Calculated properties

Formula, Space group, System, Theory, Remark, Result, lab value
hexagonal Nb₃Te₄, "P6₃/m, no. 176", "Na_{Nb}, on 1 of 18 sublattice sites", r2SCAN, -, lattice parameter a 10.86 Å; cell length c 3.707 Å; avg. dopant–NN distance (8 neighbors) 3.072 Å; atomic volume change ΔΩ/Ω_0 1.959 %, -
L12 Mn₃Pt, "Pm3̄m, no. 221", -, r2SCAN, -, lattice parameter a 3.934 Å, a = 3.833 Å (diffraction)
Cs2CaF4, I4/mmm, "Rb substituting for Cs, 1 in 10", r2SCAN, -, lattice parameter a 4.482 Å; cell length c 14.80 Å; avg. dopant–NN distance (9 neighbors) 3.067 Å; atomic volume change ΔΩ/Ω_0 -0.816 %, -
Si7GeSn6, Imm2, -, r2SCAN, -, lattice parameter a 4.181 Å; lattice constant b 4.202 Å; cell length c 41.81 Å, -
SrMnSb2, P4/nmm, -, PBEsol, not the ground state, lattice parameter a 4.367 Å; cell length c 10.96 Å; density 6.133 g/cm³; mean nearest-neighbor separation 2.942 Å; min. internuclear distance 2.650 Å, -
tetragonal Ta₂Se, "P4/nmm, no. 129", "Rh_{Ta} (14-fold site), on 1 of 16 sublattice sites", rVV10, -, lattice parameter a 3.382 Å; cell length c 10.31 Å; avg. dopant–NN distance (14 neighbors) 3.053 Å; atomic volume change ΔΩ/Ω_0 -0.549 %, -
TiNiGe, P4/nmm, -, r2SCAN, -, lattice parameter a 3.664 Å; cell length c 6.223 Å, -
orthorhombic In₂MnTeO₈, "Cmmm, no. 65", "Mg_{In}, on 1 of 4 sublattice sites", r2SCAN, -, lattice parameter a 6.520 Å; lattice constant b 6.854 Å; cell length c 6.135 Å; avg. dopant–NN distance (6 neighbors) 2.084 Å; atomic volume change ΔΩ/Ω_0 -2.387 %, -
trigonal Mg₃Zn₃S₄Se₂, "P3m1, no. 156", "Al_{Zn} (site 2 of 3), on 1 of 12 sublattice sites", r2SCAN, -, lattice parameter a 3.993 Å; cell length c 19.43 Å; avg. dopant–NN distance (4 neighbors) 2.323 Å; atomic volume change ΔΩ/Ω_0 0.615 %, -
tetragonal silver tetraiodomercurate(II) (Ag₂HgI₄), "P4̄2m, no. 111", "Au_{Hg}, on 1 of 4 sublattice sites", r2SCAN, -, lattice parameter a 6.467 Å; cell length c 6.326 Å; avg. dopant–NN distance (4 neighbors) 2.772 Å; atomic volume change ΔΩ/Ω_0 -1.673 %, -
Ti2W2CN, I-4m2, -, r2SCAN, -, lattice parameter a 4.226 Å; cell length c 8.347 Å; density 10.90 g/cm³; mean nearest-neighbor separation 2.067 Å; min. internuclear distance 2.021 Å, -
rhombohedral manganese monoxide (MnO), "R3̄m, no. 166", biaxially strained by -3.6% in the (0001) plane, PBEsol, -, lattice parameter a 3.033 Å; cell length c 7.598 Å, "unstrained MnO (NaCl type, rhombohedrally distorted, R-3m): a = 4.45 Å"
tetragonal HoRu₂Ge₂, "I4/mmm, no. 139", -, PBEsol, -, lattice parameter a 4.209 Å; cell length c 9.814 Å; density 9.785 g/cm³; mean nearest-neighbor separation 2.577 Å; min. internuclear distance 2.413 Å, "a = 4.211, c = 9.801 Å (CeAl2Ga2 type)"
monoclinic Y₄C₂Te, "P2₁/m, no. 11", "P_{Te}, on 1 of 4 sublattice sites", r2SCAN, -, lattice parameter a 3.812 Å; lattice constant b 12.67 Å; cell length c 6.436 Å; avg. dopant–NN distance (8 neighbors) 3.068 Å; atomic volume change ΔΩ/Ω_0 -2.021 %, -
triclinic Y₂C₂Se, "P1̄, no. 2", -, PBEsol, -, lattice parameter a 3.960 Å; lattice constant b 6.777 Å; cell length c 7.014 Å, -
Fe3As, Pm-3n, "Si substituting for As, 1 in 8", PBEsol, -, lattice parameter a 4.527 Å; avg. dopant–NN distance (12 neighbors) 2.494 Å; atomic volume change ΔΩ/Ω_0 -0.857 %, -